Calculated properties

formula & symmetry & case & theory & remark & result & observed \\
\hline
MoNiCu$_{2}$O$_{6}$ & R3 & - & SevenNet-0 (machine-learned potential) & - & single-crystal elastic constant C44 21.40 GPa; Poisson's ratio ν$_{H}$ in the Hill approximation 0.382; polycrystalline longitudinal sound velocity 5.093 km s⁻¹; polycrystalline transverse sound velocity 2.227 km s⁻¹; θ$_{D}$^el 338.7 K & - \\
MoNbTe$_{4}$ & Amm2 & -0.8% uniaxial strain along [100] & HSE06 & - & N(E) within ~0.2 eV of E$_{F}$ 0.381 states/eV per atom & - \\
V4GaS8 & F-43m & - & PBEsol & - & cell volume per atom 16.5 Å^3/atom & volume = 17.34 Å³/atom (diffraction) \\
NaHSe (sodium hydrogen selenide) & C2/m & - & LDA & doubtful: it relaxed to a cell whose proportions differ from the given one's by over 8% & reciprocal of the direction-averaged inverse hole effective mass 0.859 mₑ; median energy of optical transitions 5.984 eV; total energy with respect to the P4/nmm structure 45.65 meV per atom & - \\